Computed values

* rucklidgeite (PbBi2Te4) (R-3m): optB86b-vdW net magnetization 0.0 μ_B/atom
* Ca2InTa3O10 (P4/mmm, no. 123): r2SCAN, averaged at 300 K mean hole effective mass m_h* 1.74 m_e
* Rb2Sn2O3 (R-3m, no. 166): DFT-r2SCAN V/N 23 Å³ per atom; vs measured: volume 23.07 Å³/atom (diffraction)
* K4ZnBeO4 (I222), temperature: 300: Boltzmann equation in PET-MAD (on a structure that the potential relaxed and DFT didn't) Λ_50 at room temperature (phonon BTE, MLIP) 5.1 nm
* PdSeS (Pca21): DFT-HSE06 theoretical band-gap energy 1.2 eV; vs measured: PdSeS (alloy, Pbca): band gap 0.65 eV
* CsSnI3 (Cmmm, no. 65): DFT-r2SCAN net magnetization 0.0 μ_B/atom
* Zn6SiO8 (I-42m): DFT-HSE06 theoretical band-gap energy 3.3 eV
* ordered In0.25Ga0.125Al0.625As (P-42m, no. 111): r2SCAN+rVV10 theoretical band-gap energy 1.6 eV
* LiCdBS3 (P3_1, no. 144): DFT-r2SCAN net magnetization 0.0 μ_B/atom
* RuCu2Be3 (P4/mmm, no. 123): DFT-r2SCAN calculated density 7.07 g/cm^3, E_compound − E_competing phases 119 meV atom⁻¹, crystal binding energy relative to isolated atoms 4.39 eV/atom, Fermi-level density of states 0.44 per eV per atom
* Ta4NiC (P4/mcc, no. 124): DFT (LDA) V/N 14 Å³ per atom
* RbAu5P2 (R3m, no. 160): DFT-r2SCAN formation energy from the elements -0.1 eV/atom
* RbAuS (Cmcm, no. 63): DFT-HSE06 theoretical smallest valence-to-conduction band separation at the same k-point 3.10 eV, calculated density 5.48 g/cm^3, E_compound − E_competing phases -24 meV atom⁻¹
* SnP2N4 (Cm, no. 8): r2SCAN+rVV10 calculated density 4.51 g/cm^3, crystal binding energy relative to isolated atoms 4.62 eV/atom
* LiPaN2 (R-3m, no. 166): optB86b-vdW calculated density 8.82 g/cm^3, E_compound − E_competing phases 35 meV atom⁻¹
* CaCuSbH (P4/nmm, no. 129): r2SCAN+rVV10 V/N 18 Å³ per atom